Simulation summary

When orthorhombic NbW₂ [No. 69] is calculated with r2SCAN meta-GGA, the volume is 16.5 Å3/atom. When cubic Sr₂NiTeO₆ [No. 225] is calculated with r²SCAN+U, the volume is 12.4 Å3/atom. Measurements on Sr2NiTeO6 (C2/m) find a volume of 12.33 Å³/atom (diffraction). When tetragonal Ba₂SrCu₂HgO₆ [No. 123] is calculated with r²SCAN+U, the volume is 16.6 Å3/atom. When ZnAuF5 [P-1] is calculated with r2SCAN meta-GGA, the volume is 13.9 Å3/atom. We ran r2SCAN meta-GGA on tetragonal Gd₂O₂(SeO₄) [No. 121] and found that its volume is 14.0 Å3/atom. When hexagonal Mg₄IrPdGe₂ [No. 187] is calculated with r2SCAN meta-GGA, the volume is 17.5 Å3/atom. We ran r2SCAN meta-GGA on tetragonal CuFeCrSe₄ [No. 91] and found that its volume is 19.4 Å3/atom. We ran r²SCAN+rVV10 on Ba2TiSeS3 [Immm] and found that its volume is 26.3 Å3/atom.